## rhombohedral InBP2 (space group R3m, no. 160)
GGA-PBEsol results
E_f: 0.14 eV atom⁻¹

## trigonal ordered Cd0.5Hg0.5Se (space group P3m1, no. 156), (11-20) facet, 4.4 Å thick film
PBE+D3(BJ) results
calculated direct band gap: 1.726 eV

## orthorhombic ordered Zn0.75Cd0.25As2 (space group C222, no. 21), neutral Cd-on-Zn antisite (site 2 of 2), simulation box of 24 atoms
PBE0 results
calculated largest Eg near the Fermi energy: 1.661 eV
calculated occupied-unoccupied gap: 1.661 eV

## orthorhombic MoW2O9 (space group Cmmm, no. 65)
r²SCAN results
B0: 188 GPa

## SrF2, thin (111)-oriented layer, roughly 10 Å in thickness, outermost F sites occupied by H
revPBE results
VBM depth below vacuum: 5.53 eV

## rock-salt ZnO (space group Fm-3m), (110) surface, 10.7 Å film
PET-OMat-S (machine-learned potential) results
surface formation energy: 1.38 J m-2

## C40 TaSi2 (space group P6_222, no. 180)
GGA-PBE results
mean atomic volume: 14.7 A^3/atom
experiment: volume = 14.47 Å³/atom (diffraction)

## trigonal ordered Cd0.5Zn0.5Te (space group P3m1, no. 156), neutral Zn vacancy, 36-atom supercell, elemental reference states
PET-MAD-S 1.6+D3(BJ) (machine-learned potential) results
formation enthalpy: 2.27 eV

## orthorhombic CdBe4SSe4 (space group Imm2, no. 44)
HSE06@PBE results
calculated largest Eg near the Fermi energy: 3.601 eV
calculated occupied-unoccupied gap: 3.601 eV

## A15 V3Ir (space group Pm-3n, no. 223)
LDA results
density of states within about 0.4 eV of the Fermi energy: 0.863 states/eV per atom

## rhombohedral CdGa4As4Se (space group R3m, no. 160), (11-20) facet, 6.2 Å thick film
MACE-MPA-0 (machine-learned potential) results
surface formation energy: 0.49 J m-2

## rhombohedral Si3C2 (space group R-3m, no. 166), neutral F interstitial, simulation box of 40 atoms
GFN1-xTB (tight binding) results
density of states within about 0.4 eV of the Fermi energy: 0.091 states/eV per atom

## rhombohedral ordered Ge0.25Si0.75 (space group R3m, no. 160), (11-20) facet, H-terminated 5.9 Å slab
GGA-PBE results
VBM depth below vacuum: 4.82 eV

## monoclinic Zn2SnGeN4 (space group Pc, no. 7)
GGA-PBE results
mean atomic volume: 12.8 A^3/atom

## scheelite-type SrMoO4 (space group I4_1/a, no. 88), (001) facet, 9.1 Å thick film
r²SCAN results
CBM depth below vacuum: 3.30 eV

## orthorhombic InGaAlAs3 (space group Imm2, no. 44), (010) facet, 8.2 Å thick film
GGA-PBEsol results
VBM depth below vacuum: 5.04 eV